Calculated properties

compound	symmetry	system	method	result	observed
CaFe2Ge2	C2/m	(310) surface	DFT (r2SCAN)	surface formation energy 1.04 J/m²	-
Co₂Rh intermetallic	#227	(100) slab	DFT (r2SCAN)	work function Φ 4.37 eV	-
CaCo3Fe8O16	R3m	-	r2SCAN+U	density 4.89 g/cc; energy relative to competing phases 36 meV atom⁻¹	-
KMnO2	Cmcm	-	r2SCAN+U	B0 41 GPa	-
PtI₂Br₂	#65	-	r2SCAN+rVV10	B0 28 GPa	-
Hf₃Cr₃Si₃H₂	#59	-	DFT (r2SCAN)	cell volume per atom 13.3 Å3/atom	-
Na₃Li₂Fe₃Zr₂Ti₂O₁₅	#150	-	r2SCAN, by a search for non-collinear orders	M_tot (noncollinear) 0.00 μB per formula unit	-
Pt2Ga2Te5	Pm	-	r2SCAN+rVV10	heat of formation -0.30 eV per atom	-
manganese(III) fluoride	#15	u: 6.0, double counting: following, bands: r2scan, kelvin: 600	r2SCAN+DMFT at 600 K with U = 6 eV	magnetic-ion PDOS normalized to the total DOS at the poorer DMFT gap edge (0 when the gap is absent or determined by a wide band) 84 %	-
La₃Co₂TlSn₆ intermetallic	#65	-	DFT (r2SCAN)	density 8.06 g/cc; energy relative to competing phases 11 meV atom⁻¹; E_coh 4.11 eV per atom; DOS(EF) 0.51 per eV per atom	-
hafnium titanium nitride (Hf₂TiN₄)	#91	-	DFT (r2SCAN)	heat of formation -1.75 eV per atom	-
In3N	Cmc21	-	DFT (r2SCAN)	cell volume per atom 21.8 Å3/atom	-
SrW2O7	P-1	-	DFT (r2SCAN)	heat of formation -2.63 eV per atom	-
lanthanum niobium selenide (LaNbSe₄)	#2	-	r2SCAN+rVV10	heat of formation -1.39 eV per atom	-
W2Re3C5	P-6m2	-	DFT (r2SCAN)	density 16.16 g/cc; E_coh 7.62 eV per atom; DOS(EF) 0.31 per eV per atom	-
K₃Ta₂TcO₈F	#65	-	DFT (r2SCAN)	calculated band gap Eg 0.53 eV	-
MgHfMn₂ intermetallic	#1	-	DFT (r2SCAN)	density 7.35 g/cc; energy relative to competing phases 49 meV atom⁻¹; E_coh 3.73 eV per atom; DOS(EF) 0.64 per eV per atom	-
Zr₃NbFe₈ intermetallic	#115	-	r2SCAN+rVV10	density 7.79 g/cc; energy relative to competing phases 14 meV atom⁻¹; E_coh 5.49 eV per atom; DOS(EF) 0.68 per eV per atom	-
hexagonal magnesium diboride	-	-	DFT (r2SCAN)	net magnetization 0.00 μB/atom	-
calcium ruthenium oxide (Ca₂Ru₂O₇)	#46	-	DFT (r2SCAN)	energy gain ΔE of the lowest spin order identified, collinear or noncollinear, vs. the candidate's own order 0.0 meV per magnetic atom; stabilisation energy of non-collinear magnetic order at fixed crystal structure 0.0 meV per magnetic atom; energy lowering from the most stable collinear to a non-collinear spin structure 0.0 meV per magnetic atom; noncoplanar stabilization energy relative to the most stable coplanar or collinear spin configuration 0.0 meV per magnetic atom; energy of the FM state above the lowest magnetic order (collinear or noncollinear) 125 meV per magnetic atom; magnetisation with non-collinear order allowed 0.00 T	-
thallium barium fluoride (TlBaF₅)	#19	-	r2SCAN+rVV10	heat of formation -3.03 eV per atom	-
cubic antiperovskite Mg₃SbN (210) surface	-	-	DFT (r2SCAN)	surface formation energy 1.11 J/m²	-
troilite (FeS)	P-62c	-	hybrid DFT (HSE06)	HSE06 mean altermagnetic band splitting 0.023 eV	-
cubic barium chloride	-	-	DFT (r2SCAN)	cell volume per atom 33.0 Å3/atom	volume = 32.95 Å³/atom (diffraction)